Simulation summary

According to r2SCAN meta-GGA, CaCuO2 (Cmmm) has an atomic volume of 11.7 Å³ per atom.
At the DFT (PBEsol) level, ZrMnRhGe (F-43m) shows an atomic volume of 14.3 Å³ per atom.
At the SevenNet-0 (machine-learned potential) level, Mg4GaSn5 (P4/mmm) shows an atomic volume of 24.1 Å³ per atom.
At the rVV10 level, C6H5I2N (P2_12_12_1) (-1% biaxial strain in the (010) plane) shows an atomic volume of 14.0 Å³ per atom. Measurements on unstrained C6H5I2N (P212121) find a volume of 14.58 Å³/atom (200 K, diffraction).